Benchmark for CuS (Cmcm)

Volume
- calculated, MACE-MPA-0 (machine-learned potential): 17.06 Å³/atom
- calculated, DFT-LDA: 15.76 Å³/atom
- measured: 16.71 Å³/atom (8 K, diffraction)